Calculated properties

| formula | space group | case | method | remark | result | expt. |
|---|---|---|---|---|---|---|
| SSeZr | - | 2D form | GGA-PBEsol | - | hole mass (harmonic mean over directions) 0.192 m_e | - |
| rutile O2Ti | P4_2/mnm | +1.8% shear, axes [110] and [001] | GFN1-xTB (tight binding) | - | hole mass (harmonic mean over directions) 0.853 m_e; energy relative to the unstrained cell 0.962 meV/atom; shear stress 1.847 GPa | unstrained O2Ti (anatase, I41/amd): hole mass 0.8 m_e (298 K) |
| CdPbSe2 | Cm | in the PbZnSe2 lattice | mBJ | doubtful | hole mass (harmonic mean over directions) 0.286 m_e | - |
| Sr3Ti2HfO9 | P4/mmm | +2.25% biaxial strain in the (001) plane | GGA-PBE | doubtful | hole mass (harmonic mean over directions) 1.305 m_e; energy relative to the unstrained cell 13.29 meV/atom | - |
| CuO2Rb3 | P2_1/c | - | GGA-PBEsol | doubtful | hole mass (harmonic mean over directions) 9.257 m_e | - |
| BiCs2F6Na | Fm-3m | in the Cs2CuBiF6 lattice | r2SCAN meta-GGA | - | hole mass (harmonic mean over directions) 5.704 m_e | - |
| 3R-MoS2 | - | +2.25% shear, axes [0001] and [11-20] | LDA (VWN) | - | hole mass (harmonic mean over directions) 0.686 m_e | unstrained MoS2 (2H, P63/mmc): hole mass 0.8 m_e (in the basal plane, 20 K, ARPES) |
| WMo3S8 | Cm | - | vdW-DF-C09 | - | hole mass (harmonic mean over directions) 0.661 m_e | - |
| BaO6SnTi2 | P4/mmm | - | GGA-PBE | doubtful | hole mass (harmonic mean over directions) 0.851 m_e | - |
| PbFCl-type ClFSr | - | +2.4% (001) biaxial strain, out-of-plane dimension fixed | GGA-PBE | doubtful | hole mass (harmonic mean over directions) 1.690 m_e | - |
| TaNbO5 | P21/m | +2.25% shear strain between [100] and [010] | GGA-PBEsol | - | hole mass (harmonic mean over directions) 2.280 m_e; energy relative to the unstrained cell 1.256 meV/atom; shear stress 1.296 GPa | - |
| Ce3TiO8 | C2/m | - | GGA-PBEsol | doubtful | hole mass (harmonic mean over directions) 2.394 m_e | - |
| KRbCd2F6 | Fm-3m | - | GGA-PBEsol | doubtful | hole mass (harmonic mean over directions) 0.920 m_e | - |
| ordered Ge0.5Si0.5O2 | F-43m | - | r2SCAN meta-GGA | doubtful | hole mass (harmonic mean over directions) 1.705 m_e | - |
| ClCuFH | R3m | - | r2SCAN+D4 | doubtful | hole mass (harmonic mean over directions) 0.957 m_e | - |
| MoO3 | Ama2 | in the CrO3 lattice | PBE+D3(BJ) | doubtful | hole mass (harmonic mean over directions) 2.086 m_e | - |